First-principles data

Within DFT (PBE), SnGe2O6 [C2] is found to have a calculated minimum direct energy gap of 2.794 eV.
Within DFT (PBEsol), Ge4TeSe3 [R3m] (uniaxial [0001] strain of +1.2%) (remark: doubtful: the gap is so narrow that the bands may be crossed or inverted) is found to have a calculated minimum direct energy gap of 0.154 eV.
Within GW (G₀W₀@PBE), otavite (cadmium(II) carbonate) [R-3c] is found to have a calculated minimum direct energy gap of 5.528 eV.
Within HSE06@PBE, thortveitite-type indium digermanate ((001) plane strained biaxially by +1.5%) is found to have a calculated minimum direct energy gap of 3.626 eV. Experimentally, unstrained In2Ge2O7 (C2/m) has a band gap of 4.43 eV.
hexagonal La2O3 [P-3m1] (+3% biaxial strain in the (0001) plane, other dimensions held) was studied in PBE+D3(BJ), where its calculated minimum direct energy gap equals 3.960 eV. Experiment gives La2O3 (C-form, Ia-3) an optical gap of 5.6 eV (film, onset of strong absorption, UV absorption edge).
Within HSE06@PBE, AlGaIn2N4 [Cm] (uniaxial [100] strain of +2.25%) is found to have a calculated minimum direct energy gap of 1.649 eV.
boron nitride [P-6m2] (P = 1.5 GPa) was studied in GW (G₀W₀@PBE), where its calculated minimum direct energy gap equals 6.100 eV. Experimentally, BN (hexagonal (h-BN), P63/mmc) has a smallest direct gap of 6.45 eV (film, doped, 300 K, photocurrent excitation spectroscopy).
Within B3LYP, trizinc diarsenide [Ia-3] ((001) plane strained biaxially by +1%) (remark: doubtful: the step to a band edge, which was taken from another method's bands, may not hold here) is found to have a calculated minimum direct energy gap of 1.146 eV. In experiments on unstrained Zn3As2 (I41/acd), the band gap is 1.0 eV.
Within HSE06 hybrid DFT, BST 50/50 [Imm2] is found to have a calculated minimum direct energy gap of 3.473 eV. Measurements on BaSrTi2O6 (alloy, Pm-3m) find a smallest direct gap of 3.96 eV (film, optical transmittance).
Within DFT (PBE), InAlN2 [P3m1] (lattice parameters set to AlGaN2 values) is found to have a calculated minimum direct energy gap of 1.403 eV. When Al0.5In0.5N (alloy, wurtzite, P63mc) is measured, the optical gap is 2.56 eV (film, sputtered on sapphire, degenerate n-type 10^20-10^21 cm-3, Burstein-Moss shifted).
scandium orthoniobate [Cmmm] ([100]–[001] shear strain: +1.2%) was studied in AM05, where its calculated minimum direct energy gap equals 2.048 eV. As measured, unstrained ScNbO4 (monoclinic wolframite-type, P2/c) has a band gap of 4.8 eV (powder, UV-vis diffuse reflectance).
Within rSCAN, CuPt-ordered GaInAs2 [R3m] (remark: doubtful: the gap is so narrow that the bands may be crossed or inverted) is found to have a calculated minimum direct energy gap of 0.105 eV. In the lab, Ga0.5In0.5As (alloy, F-43m) shows a band gap of 0.72 eV (polycrystal, 300 K, direct, n = 5e16 to 2.5e18 cm-3, photoconductivity).
wurtzite cadmium(II) selenide ((0001) plane strained biaxially by +1.5%) was studied in r2SCAN meta-GGA, where its calculated minimum direct energy gap equals 1.054 eV. Measurements on unstrained CdSe (α, P63mc) find a band gap of 1.74 eV (298 K).
Mg2PCl [R3m] was studied in GW (G₀W₀@PBE), where its calculated minimum direct energy gap equals 1.123 eV.
BaCaTi2O6 [Pm] (on the lattice of BaSrTi2O6) was studied in r2SCAN meta-GGA, where its calculated minimum direct energy gap equals 2.923 eV.
SiGe [P-6m2] ((0001) plane strained biaxially by -0.8%) was studied in GW (G₀W₀@PBE), where its calculated minimum direct energy gap equals 1.258 eV.
Within optB88-vdW, ZrHfSi2O8 [I-4m2] ((001) plane strained biaxially by +1.5%) is found to have a calculated minimum direct energy gap of 4.783 eV.
rocksalt magnesium selenide was studied in PBEsol+SOC, where its calculated minimum direct energy gap equals 2.162 eV. Measurements on MgSe (zinc blende, F-43m) find a band gap of 4.05 eV (300 K).
Within PBEsol+D3, rock-salt ZnO [Fm-3m] (-1% uniaxial strain along [110]) is found to have a calculated minimum direct energy gap of 2.676 eV. Measurements on unstrained ZnO (P63mc) find a band gap of 3.2 eV (300 K).
ScInAlN3 [I4mm] (+0.5% biaxial strain in the (001) plane) was studied in mBJ, where its calculated minimum direct energy gap equals 1.944 eV.
Within GW (G₀W₀@LDA), RbCsClI [P4mm] (under biaxial strain of -3.6% in the (001) plane, other dimensions fixed) is found to have a calculated minimum direct energy gap of 6.389 eV.
LaSi2NbO8 [I-4m2] was studied in TASK, where its calculated minimum direct energy gap equals 3.066 eV.
Within DFT (PBE), SnGeS4 [P3m1] is found to have a calculated minimum direct energy gap of 1.014 eV.
zinc aluminum selenide [Fd-3m] was studied in DFT (PBEsol), where its calculated minimum direct energy gap equals 1.367 eV. In experiments on ZnAl2Se4 (I-4), the band gap is 3.52 eV (13 K, optical energy gap).
Within HSEsol, ScInO3 [C2/m] is found to have a calculated minimum direct energy gap of 4.539 eV.
Sn3S4Se2 [P3m1] was studied in SCAN, where its calculated minimum direct energy gap equals 1.405 eV.
In2GeSiO7 [Cm] (uniaxial [100] strain of -1%) was studied in DFT (PBE), where its calculated minimum direct energy gap equals 2.583 eV.
CdZnBe2O4 [Pm] (uniaxial [100] strain of -1.5%) was studied in DFT (PBEsol), where its calculated minimum direct energy gap equals 1.466 eV.
GeSi3O8 [P-4m2] (P = 3 GPa) was studied in rev-vdW-DF2, where its calculated minimum direct energy gap equals 4.838 eV.
Cd4Zn2Se3Te3 [P3m1] was studied in DFT (PBEsol) (remark: doubtful: the gap is so narrow that the bands may be crossed or inverted), where its calculated minimum direct energy gap equals 0.110 eV.
Pb4SnS5 [I4/mmm] was studied in LAK, where its calculated minimum direct energy gap equals 0.396 eV.
Within PBE0, Al3NP2 [P3m1] is found to have a calculated minimum direct energy gap of 1.553 eV.